Calculations on TiNbGe2Si2 [C2] (-1.6% uniaxial strain along [010]) with optB88-vdW yield an atomic volume of 15.6 Å^3/atom. Calculations on CuCoSnSe4 [Imma] with DFT (PBEsol) yield an atomic volume of 20.3 Å^3/atom. Calculations on orthorhombic WTiMo₂S₈ [No. 44] with rev-vdW-DF2 yield an atomic volume of 18.0 Å^3/atom. With DFT (PBEsol), we obtain for HfNbCoSi2 [I-4m2] an atomic volume of 15.3 Å^3/atom. Calculations on monoclinic Sc₅HfN₆ [No. 12] with PET-OMat-S (machine-learned potential) yield an atomic volume of 11.5 Å^3/atom. Calculations on Zn3STe2 [P3m1] with DFT (LDA) yield an atomic volume of 24.9 Å^3/atom. With PET-OMat-S (machine-learned potential), we obtain for monoclinic Sr₃Zn₄Si₂ [No. 12] (at p = 6 GPa) an atomic volume of 21.8 Å^3/atom. Calculations on Rh3Pd2 [R-3m] with DFT (r2SCAN) yield an atomic volume of 14.2 Å^3/atom. With hybrid DFT (HSE06), we obtain for trigonal Ca₆IrO [No. 162] an atomic volume of 32.4 Å^3/atom. With DFT (PBEsol), we obtain for monoclinic Mo₄W₅ [No. 12] (under biaxial strain of -3% in the (001) plane) an atomic volume of 15.0 Å^3/atom. With hybrid DFT (HSE06), we obtain for orthorhombic La₄PtO₈ [No. 65] (at p = 3 GPa) an atomic volume of 14.1 Å^3/atom. With hybrid DFT (HSE06), we obtain for trigonal Cs₂Li₄UO₆ [No. 164] an atomic volume of 14.7 Å^3/atom. Calculations on trigonal SnPt₂S₂Se₄ [No. 156] (uniaxial [11̄00] strain of -1.2%) with r²SCAN+D3(BJ) yield an atomic volume of 21.8 Å^3/atom. With DFT (r2SCAN), we obtain for monoclinic Hf₂ZrTiO₈ [No. 12] (under biaxial strain of +0.5% in the (001) plane) an atomic volume of 12.1 Å^3/atom. With HSE12s, we obtain for rhombohedral Ag₂AlGaO₄ [No. 166] an atomic volume of 11.4 Å^3/atom. Calculations on tetragonal La₁₂Zn₃Al [No. 123] with r²SCAN+SOC yield an atomic volume of 30.5 Å^3/atom. Calculations on monoclinic C₃H₉ClSi [No. 11] (at p = 2 GPa) with HSE06+D3 yield an atomic volume of 9.5 Å^3/atom. Experimentally, C3H9ClSi (P21/m) at ambient pressure has a volume of 11.72 Å³/atom (157 K, diffraction). Calculations on rhombohedral W₂Co₃Ni₃ [No. 155] (under biaxial strain of +2.25% in the (0001) plane) with DFT (PBEsol) yield an atomic volume of 11.8 Å^3/atom. Calculations on CuAu-type NiPt with MEAM (force field) yield an atomic volume of 13.0 Å^3/atom. With MACE-MPA-0 (machine-learned potential), we obtain for orthorhombic Cu₃AgO₄ [No. 65] an atomic volume of 12.1 Å^3/atom. Calculations on Ge2Si5C [P3m1] (at 3 GPa) with DFT (r2SCAN) yield an atomic volume of 17.6 Å^3/atom. Calculations on C2H9N4O4P [Cc] with SevenNet-0+D3(BJ) (machine-learned potential) yield an atomic volume of 8.9 Å^3/atom. Experiment gives it a volume of 9.31 Å³/atom (293 K, diffraction). Calculations on WCl3Br [C2/m] (at 1.5 GPa) with vdW-DF-C09 yield an atomic volume of 21.9 Å^3/atom. With DFT (PBEsol), we obtain for tetragonal perovskite potassium metaniobate (under biaxial strain of -1% in the (110) plane) an atomic volume of 12.6 Å^3/atom. When unstrained KNbO3 (P4mm) is measured, the volume is 12.98 Å³/atom (diffraction).